Simulation summary

- NaLuTe2 [No. 166]: vdW-DF-cx CBM effective mass 0.43 m_e
- Te2Se [No. 160]: r²SCAN+D3(BJ) mean atomic volume 30.8 A^3/atom
- Zr4NbN4 [I4/m]: PBEsol mean atomic volume 12.7 A^3/atom
- In3GaTeSe2S [Cm], Cm order with 0% unlike pairs: HSE06+D3 mean atomic volume 30.0 A^3/atom
- Ga2AlN2P [No. 156], at 15 GPa: rMS-RPBEl near-Fermi-level density of states (DOS, window half-width ≈ 0.2 eV) 0.094 states/eV per atom
- IrNi7Ge4 [No. 164]: r²SCAN+rVV10 heat of formation -0.24 eV per atom
- MnCoPd2Ni2 [P2/m], -1.5% uniaxial strain along [010]: PBEsol+DMFT maximum dynamically screened moment of a d shell in the paramagnetic state 3.603 Bohr magnetons, largest unscreened (instantaneous) d-shell local moment 3.752 Bohr magnetons
- NdSH [No. 129]: r2SCAN largest on-site spin moment 2.716 Bohr magnetons
- NaBaTiBiO6 [No. 216], +1% (001) biaxial strain: LDA (remark: doubtful) CBM effective mass 0.35 m_e
- NbPt3S8 [No. 164]: r²SCAN+D3(BJ) mean atomic volume 19.0 A^3/atom
- Ti4PbC2Se [No. 187]: PET-MAD-S 1.6 (machine-learned potential) heat of formation -0.97 eV per atom
- RhCu3Al3 [No. 160]: PET-OMat-S (machine-learned potential) mean atomic volume 13.7 A^3/atom
- Ru, +1.5% axial strain in the [11-20] direction: OFR2 mean atomic volume 13.5 A^3/atom; vs observed: unstrained Ru (P63/mmc): volume 13.57 Å³/atom (diffraction)
- HfSi2 [P6222]: r2SCAN near-Fermi-level density of states (DOS, window half-width ≈ 0.2 eV) 0.316 states/eV per atom
- CsAgPtF6 [No. 149]: r2SCAN mean atomic volume 21.1 A^3/atom
- WPt3 [No. 166]: MACE-MPA-0 (machine-learned potential) Voigt–Reuss–Hill shear modulus 76.72 GPa, Young's modulus (Voigt–Reuss–Hill average) 210.1 GPa, single-crystal elastic constant C11 371.6 GPa, single-crystal elastic constant C12 224.6 GPa, single-crystal elastic constant C13 183.3 GPa, single-crystal elastic constant C33 485.8 GPa